With GGA-PBEsol, we obtain for a nanosheet of ZnAl$_2$Se$_4$ (on the lattice of ZnAl2S4) a near-Fermi-level density of states (DOS, window half-width ≈ 0.2 eV) of 0.191 states/eV per atom.
Calculations on a nanosheet of VSe$_2$ (on the lattice of VS2) with WC (remark: doubtful) yield a near-Fermi-level density of states (DOS, window half-width ≈ 0.2 eV) of 0.760 states/eV per atom.
With r²SCAN, we obtain for NiWMo$_2$ [No. 35] a near-Fermi-level density of states (DOS, window half-width ≈ 0.2 eV) of 0.731 states/eV per atom and a mean Fermi speed of 4.778 10⁵ m/s.
With GGA-PBE, we obtain for TiAu [No. 221] (on the lattice of TiPt) a near-Fermi-level density of states (DOS, window half-width ≈ 0.2 eV) of 1.336 states/eV per atom, a mean Fermi speed of 2.818 10⁵ m/s, a spin polarisation in the vicinity of the Fermi level of 23.07 % and a largest atomic spin magnetic moment of 0.424 μB. Experiment gives TiAu (Pmma) an ordered moment of 0.15 μB (for Ti, at 2 K, by neutron diffraction, on a polycrystal).
Calculations on WTi$_3$Si$_4$ [No. 6] (+1% uniaxial strain along [100]) with GGA-PBEsol yield a near-Fermi-level density of states (DOS, window half-width ≈ 0.2 eV) of 0.559 states/eV per atom, an elastic strain energy of 1.208 meV atom⁻¹ and a uniaxial stress (+ tensile, − compressive) of 2.798 GPa.
With r²SCAN, we obtain for Ta$_2$NbWC$_4$ [No. 187] (-2% biaxial strain in the (0001) plane) a near-Fermi-level density of states (DOS, window half-width ≈ 0.2 eV) of 0.605 states/eV per atom, an elastic strain energy of 20.77 meV atom⁻¹ and a ⟨σ$_∥$⟩ (tension positive) of -15.12 GPa.
Calculations on CrNbS$_2$Se$_2$ [No. 10] (+2.4% uniaxial strain along [010]) with vdW-DF2 yield a near-Fermi-level density of states (DOS, window half-width ≈ 0.2 eV) of 0.383 states/eV per atom, a spin polarisation in the vicinity of the Fermi level of 23.41 % and a largest atomic spin magnetic moment of 2.713 μB.
With AM05, we obtain for BaSnO3 [Pm-3m] (on the lattice of BaPbO3) (remark: doubtful) a near-Fermi-level density of states (DOS, window half-width ≈ 0.2 eV) of 0.074 states/eV per atom.
Calculations on TaNiAl$_2$ [No. 119] (+3% uniaxial strain along [110], other dimensions held) with LDA yield a near-Fermi-level density of states (DOS, window half-width ≈ 0.2 eV) of 0.764 states/eV per atom, a mean Fermi speed of 3.142 10⁵ m/s and an elastic strain energy of 11.63 meV atom⁻¹.
With PW91, we obtain for TiCo$_2$Cu [No. 156] a near-Fermi-level density of states (DOS, window half-width ≈ 0.2 eV) of 0.887 states/eV per atom, a mean Fermi speed of 2.584 10⁵ m/s, a spin polarisation in the vicinity of the Fermi level of -30.26 % and a largest atomic spin magnetic moment of 1.611 μB.
With GGA-PBE, we obtain for Ga$_3$AlN$_2$P$_2$ [No. 156] (+2% biaxial strain in the (11-20) plane) a near-Fermi-level density of states (DOS, window half-width ≈ 0.2 eV) of 0.088 states/eV per atom.
With GGA-PBE, we obtain for CrIr$_3$ [No. 221] a near-Fermi-level density of states (DOS, window half-width ≈ 0.2 eV) of 0.733 states/eV per atom, a mean Fermi speed of 5.549 10⁵ m/s, a spin polarisation in the vicinity of the Fermi level of 42.37 % and a largest atomic spin magnetic moment of 1.687 μB.